First-principles data

monoclinic Ga1 In3 P2 Sb2 (C2); r2SCAN; calculated band gap: 0.53 eV
tetragonal Au1 In2 Sn1 (I-4m2); r2SCAN; density of states within about 0.2 eV of the Fermi level: 0.393 states/eV per atom; mean Fermi velocity: 12.71 10⁵ m/s; Drude plasma energy (mean over directions): 8.859 eV; Drude plasma energy (in the basal plane): 8.935 eV; Drude plasma energy (along c): 8.707 eV; resistivity times mean free path, ρλ (mean over directions): 8.807 10⁻¹⁶ Ω m²
CaAg2In (Fm-3m); LDA; volume: 19.8 Å³ per atom
3R-ZrCl2 (R3m); HSE06+D3; calculated band gap: 1.43 eV
hexagonal C2 In1 Mo4 Zn1 (P-6m2); r2SCAN; resistivity at 300 K: 28.1 μΩ cm
orthorhombic Ba1 Ca3 O4 (Cmmm); PBEsol; energy of formation: -2.83 eV per atom
orthorhombic Cs2 O2 Pd1 (Cmc21); r2SCAN; calculated band gap: 1.06 eV
monoclinic Cu2 Hg1 Se1 Si1 Te3 (Cm), -1.2% axial strain in the [100] direction; PBEsol (remark: without LO-TO splitting); top optical phonon: 367 cm⁻¹
monoclinic O8 Ru4 Ti1 (C2/m); rev-vdW-DF2 (remark: doubtful: it includes the strain energy of another functional's geometry); energy of formation: -1.30 eV per atom
tetragonal Ni1 Si1 Zr1 (P4/nmm); LDA; volume: 14.5 Å³ per atom
YScCd (I4mm); HSE06 (remark: without LO-TO splitting); top optical phonon: 166 cm⁻¹
trigonal Ca2 Mg1 Se3 (P-3m1); r2SCAN; hole mass (harmonic mean over directions): 0.450 m_e
tetragonal Cu1 Te2 Y1 (I-42d), lattice fixed to that of CuInTe2; PBEsol; calculated band gap: 1.00 eV [observed: unstrained Cu1 Te2 Y1 (low-temperature trigonal, P-3m1): band gap 0.6 eV (ceramic)]
tetragonal As2 Cs1 Mg4 P1 (P4/mmm); optPBE-vdW (remark: without LO-TO splitting); top optical phonon: 315 cm⁻¹
trigonal As1 Ga1 Ge1 S1 (P3m1); LDA; volume: 22.0 Å³ per atom
cubic Na2 Rh1 (Fm-3m), pressurized to 3 GPa; TASK (remark: doubtful: the run may have ended in a false, metastable or unconverged electronic or spin state); net moment: 0.00 μB per atom